Q: What does HSE06@PBE give for rutile tin dioxide in P4<sub>2</sub>/mnm ((001) biaxial strain, ε = +2%)?
A: The computed min. direct gap is 2.791 eV.
Experimentally, unstrained SnO2 (rutile, P42/mnm) has a band gap of 3.5 eV.

Task: estimate the GGA-PBE result for HfSi4C5 in R3m.
Answer: computed min. direct gap 1.281 eV

Task: estimate the PBE0@PBE result for Pb<sub>2</sub>ZrSnSe<sub>6</sub> in Cm (under +0.75% shear between [100] and [010]).
Answer: computed min. direct gap 2.271 eV

Task: estimate the HSEsol result for BaCd<sub>2</sub>CTe in P3m1.
Answer: computed min. direct gap 0.522 eV

Q: What does HSE06@PBE give for MgS<sub>3</sub> in P-42<sub>1</sub>m?
A: The computed min. direct gap is 2.786 eV.

Task: estimate the GGA-PBE result for RbBr (rubidium bromide) in P6<sub>3</sub>/mmc.
Answer: computed min. direct gap 4.022 eV
Experimentally, RbBr (rocksalt, Fm-3m) has a band gap of 7.4 eV.

Q: What does HSE give for ordered Hf<sub>0.75</sub>Ti<sub>0.25</sub>O<sub>2</sub> in P-43m?
A: The computed min. direct gap is 5.104 eV.

Task: estimate the HSE06@PBE result for Li2GeWO6 in R-3 (+3.6% biaxial strain in the (10-10) plane, other dimensions held).
Answer: computed min. direct gap 4.227 eV

Q: What does AM05 give for RbCa<sub>4</sub>AsO<sub>3</sub> in P-6m2 (uniaxial strain ∥ [0001]: +0.8%)?
A: The computed min. direct gap is 1.816 eV.

Q: What does GW (G0W0 from PBEsol) give for ordered ScTeCl<sub>0.5</sub>I<sub>0.5</sub> in P3m1?
A: The computed min. direct gap is 2.589 eV.

Task: estimate the GW (G0W0 from PBE) result for CuInO2 in P63/mmc.
Answer: computed min. direct gap 2.139 eV

Task: estimate the PBE+D3(BJ) result for ordered W<sub>0.25</sub>Mo<sub>0.75</sub>S<sub>2</sub> in Pmm2 ((010) biaxial strain, ε = -2.4%).
Answer: computed min. direct gap 1.244 eV

Task: estimate the HSEsol result for ordered In<sub>0.5</sub>Ga<sub>0.5</sub>P<sub>0.25</sub>Sb<sub>0.25</sub>As<sub>0.5</sub> in C2 (at 2 gigapascals).
Answer: computed min. direct gap 0.709 eV

Task: estimate the HSE06@PBE result for InBN<sub>2</sub> in R3m.
Answer: computed min. direct gap 1.801 eV

Task: estimate the WC result for wurtzite indium phosphide in P6<sub>3</sub>mc.
Answer: computed min. direct gap 0.370 eV
In experiments on InP (P63mc), the band gap is 1.42 eV (nanostructure, 300 K, photoluminescence).

Q: What does HSE give for YSc<sub>2</sub>InN<sub>4</sub> in I4/mmm (uniaxial strain ∥ [110]: -2.4%)?
A: The computed min. direct gap is 1.682 eV.